First-principles data

- Ba2TiVS6 [P-3m1], -1.5% biaxial strain in the (11-20) plane: DFT-LDA mean atomic volume 20.2 Å³ per atom
- MgCd3Zn2S6 [P3m1], +1.5% uniaxial strain along [1-100], other dimensions held: HSE06@PBE calculated bandgap 2.22 eV
- VSe2 [P-3m1], +1.5% biaxial strain in the (0001) plane: PBE+D3(BJ) mean atomic volume 19.1 Å³ per atom
- cubic perovskite PbSnO3 [Pm-3m], at 4 GPa: DFT (PBE) mean atomic volume 13.6 Å³ per atom [expt.: PbSnO3 (Fd-3m) at ambient pressure: volume 15.39 Å³/atom (diffraction)]
- GeSn4S2Te3 [I4mm], at 1.5 GPa: DFT (PBEsol) mean atomic volume 26.6 Å³ per atom
- TiC [P-6m2]: DFT-LDA DOS within ~0.2 eV of EF 0.165 states/eV per atom, average Fermi velocity 2.942 10⁵ m/s, relative energy (rocksalt phase = 0) 733.5 meV atom⁻¹
- Ga2InP2As [Imm2]: PET-OMat-S (machine-learned potential) bulk modulus K 64 GPa
- TaRuCN [P3m1]: SevenNet-0 (machine-learned potential) (remark: doubtful: it relaxed to a cell whose proportions differ from the given one's by over 8%) mean atomic volume 11.6 Å³ per atom
- TaWTiN3 [P-62c]: AM05 DOS within ~0.4 eV of EF 0.142 states/eV per atom
- wurtzite ZnTe [P6_3mc]: HSE06@PBE calculated bandgap 2.24 eV [expt.: ZnTe (P63mc): band gap 2.3 eV (nanostructure, micro-photoluminescence of single nanowires at room temperature)]
- V3MoO6 [R3], on the lattice of Nb3MoO6: r2SCAN meta-GGA (remark: doubtful) mean distance to the closest neighbouring atom 2.034 Å, mean bond length between the V site and its 6 nearest neighbours 2.096 Å
- GaAlAs2 [P3m1], at 2 GPa: MS2 conduction-band effective mass 0.15 m_0